At the rVV10 level, ScAlCl6 (C2) shows a V/N of 24.2 Å^3/atom. According to PET-OMat-S (machine-learned potential), Au10InSn (C2/m) has a V/N of 18.8 Å^3/atom. At the DFT-r2SCAN level, Al2Sr (I4_1/amd, no. 141) shows a V/N of 27.6 Å^3/atom. At the Hartree-Fock level, ordered Hg0.8Zn0.2S (I-4m2, no. 119) shows a V/N of 26.5 Å^3/atom. At the DFT-HSE06 level, Al3CuSr (Fmm2, no. 42) shows a V/N of 20.5 Å^3/atom. According to DFT-PBEsol, F6KTa (Fm-3m, no. 225) has a V/N of 23.6 Å^3/atom. According to r2SCAN+SOC, In2La5N2Ti (I4/mmm, no. 139) has a V/N of 24.9 Å^3/atom. According to HSE12s, Al3Ni5 (Cmmm, no. 65) (+3% equibiaxial strain in (010)) has a V/N of 11.5 Å^3/atom. At the PET-MAD-S 1.6+D3(BJ) (machine-learned potential) level, HgNO2 (P2_1/c, no. 14) (at 6 GPa) shows a V/N of 12.7 Å^3/atom. At the rev-vdW-DF2 level, Fe2Rh (Fd-3m, no. 227) shows a V/N of 12.0 Å^3/atom. According to OFR2, In4SbSn (P4mm, no. 99) has a V/N of 27.0 Å^3/atom. According to DFT (LDA), TiNiSi4 (R-3m) (+1.5% uniaxial strain along [11-20]) has a V/N of 14.1 Å^3/atom. According to DFT-r2SCAN, AlBiLiO6Sc (R3, no. 146) has a V/N of 11.0 Å^3/atom. In experiments on ZnC4H4O4 (C2), the volume is 10.35 Å³/atom (293 K, diffraction). According to MACE-MPA-0 (machine-learned potential), ZnC4H4O4 (C2, no. 5) has a V/N of 11.4 Å^3/atom. In experiments on F6KNb (P-4c2), the volume is 16.85 Å³/atom (diffraction). At the DFT-r2SCAN level, F6KNb (Fm-3m, no. 225) shows a V/N of 23.3 Å^3/atom. According to BEEF-vdW, KB3S5 (P1) (-1.2% uniaxial strain along [010]) has a V/N of 21.4 Å^3/atom. According to MACE-MPA-0 (machine-learned potential), Co2Al2Si (P-3m1) (-2% uniaxial strain along [0001]) has a V/N of 12.8 Å^3/atom. At the HSEsol level, Ca2OSc6 (Fm-3m, no. 225) shows a V/N of 24.2 Å^3/atom. According to DFT-r2SCAN, CoSn4 (Ccce) has a V/N of 22.2 Å^3/atom. At the DFT-HSE06 level, LiNaO4Te (I-4, no. 82) (under uniaxial strain of +2.4% in the [110] direction) shows a V/N of 16.6 Å^3/atom. According to DFT-PBEsol, AuCa2 (I4/mmm, no. 139) has a V/N of 28.4 Å^3/atom. According to r2SCAN+rVV10, As2GeMgO8 (C2/m, no. 12) has a V/N of 11.1 Å^3/atom. According to DFT (LDA), AgPdZr (P4/nmm, no. 129) has a V/N of 17.2 Å^3/atom. At the r2SCAN+rVV10 level, F6FeSr (R-3, no. 148) shows a V/N of 13.8 Å^3/atom. According to optB88-vdW, Pd2PtZn (P4/mmm, no. 123) has a V/N of 15.1 Å^3/atom. Experiment gives unstrained CSi (6-layer polytype, P63mc) a volume of 10.36 Å³/atom (diffraction). According to PET-MAD-S 1.6 (machine-learned potential), moissanite-6H (CSi) (+1% equibiaxial strain in (10-10)) has a V/N of 10.5 Å^3/atom. According to DFT-HSE06, CoPt3Si8 (Pm-3m, no. 221) has a V/N of 14.9 Å^3/atom. According to rVV10, At2Hg (P4_2/nmc, no. 137) has a V/N of 44.1 Å^3/atom. According to DFT-r2SCAN, AlAsCdS (R3m, no. 160) has a V/N of 23.9 Å^3/atom. At the r2SCAN+rVV10 level, chalcopyrite As2SiZn (I-42d, no. 122) (at 2 GPa) shows a V/N of 20.7 Å^3/atom. At the DFT-PBEsol level, MgSe3Zn2 (P-3m1, no. 164) shows a V/N of 19.0 Å^3/atom. At the optB88-vdW level, SrMg2Bi2 (I4/mmm) shows a V/N of 30.9 Å^3/atom.